First-principles data

crystal & space group & functional & plasma energy of the free electrons [eV] & measured \\
\hline
Zr6RuTe2 & P-62m & r2SCAN, from the optical spectrum & 3.52 & - \\
Li-Hg compound Li$_9$Hg & R$\bar{3}$m, no. 166 & r2SCAN, from the optical spectrum & 5.20 & - \\
Nb$_3$SiB$_5$ & P$\bar{6}$2m, no. 189 & r2SCAN, from the optical spectrum & 6.37 & - \\
Mg-Ga compound Mg$_2$Ga & I4$_1$/amd, no. 141 & r2SCAN, from the optical spectrum & 6.48 & - \\
Sc-Ir-Sn compound ScIrSn & P$\bar{6}$2m, no. 189 & r2SCAN, from the optical spectrum & 3.30 & - \\
Ti2AlN & P63/mmc & r2SCAN, from the optical spectrum & 3.94 & - \\
CaPoI & P4/nmm, no. 129 & r2SCAN+rVV10, from the optical spectrum & 5.07 & - \\
B1 HfN & - & r2SCAN, from the optical spectrum & 9.33 & HfN (Fm-3m): plasma energy = 8.09 eV (film, 295 K, Drude-Lorentz fit to published optical spectra) \\
Sr-Mg compound Sr$_2$Mg$_{17}$ & R$\bar{3}$m, no. 166 & r2SCAN, from the optical spectrum & 3.99 & - \\
Mg4Rh2ZnSn & P4/mmm & r2SCAN+rVV10, from the optical spectrum & 5.42 & - \\
barium molybdenum nitride BaMoN$_2$ & P4/nmm, no. 129 & r2SCAN, from the optical spectrum & 2.57 & - \\
YThTe$_4$Cl & I4mm, no. 107 & r2SCAN+rVV10, from the optical spectrum & 4.45 & - \\